1. In3AlSb3As (Pmmm): PBE average volume per atom 26.4 A^3/atom
2. monoclinic Ge$_{2}$Sb$_{2}$SeTe$_{4}$ (No. 8), biaxial ε$_{∥}$ = -1.6%, (001) plane: PBEsol average volume per atom 28.2 A^3/atom
3. Pt, biaxial ε$_{∥}$ = -1.5%, (001) plane: PBE average volume per atom 15.5 A^3/atom [lab value: unstrained Pt (Fm-3m): volume 15.09 Å³/atom (diffraction)]
4. TiN, biaxial ε$_{∥}$ = +1.5%, (110) plane: PBE average volume per atom 9.8 A^3/atom [lab value: unstrained TiN (Fm-3m): volume 9.49 Å³/atom (diffraction)]
5. trigonal GaBNAs (No. 156), external pressure of 1.5 GPa: LDA average volume per atom 13.2 A^3/atom
6. rutile NbO$_{2}$: SevenNet-0 (machine-learned potential) average volume per atom 12.2 A^3/atom [lab value: NbO2 (I41/a): volume 11.71 Å³/atom (diffraction)]
7. Cu2Hg2N (P4/mmm): PET-OMat-S (machine-learned potential) average volume per atom 17.6 A^3/atom
8. hexagonal Gd$_{2}$Au$_{2}$GaP (No. 187): PET-OMat-S (machine-learned potential) average volume per atom 21.6 A^3/atom
9. orthorhombic TiGe$_{2}$O$_{6}$ (No. 21), external pressure of 7.5 GPa: PET-OMat-S (machine-learned potential) average volume per atom 16.6 A^3/atom
10. trigonal Ge$_{5}$Si$_{3}$ (No. 156): GFN1-xTB (tight binding) average volume per atom 23.4 A^3/atom
11. tetragonal CdHgSe$_{2}$ (No. 115), biaxial ε$_{∥}$ = +0.5%, (001) plane: PET-OMAD-S (machine-learned potential) average volume per atom 28.5 A^3/atom
12. TaMo2ReS8 (Pmm2): r2SCAN+D3(BJ) average volume per atom 17.9 A^3/atom
13. tetragonal Sr$_{2}$ZrSnO$_{6}$ (No. 123): rigid-ion Morse (force field) average volume per atom 14.0 A^3/atom
14. orthorhombic BaPbZr$_{2}$O$_{6}$ (No. 38): MACE-MPA-0 (machine-learned potential) average volume per atom 15.3 A^3/atom
15. cubic GeTe (Fm-3m): r²SCAN average volume per atom 26.5 A^3/atom [lab value: volume 27.16 Å³/atom (diffraction)]
16. Au2CdSnS4 (I-42m): r²SCAN average volume per atom 24.1 A^3/atom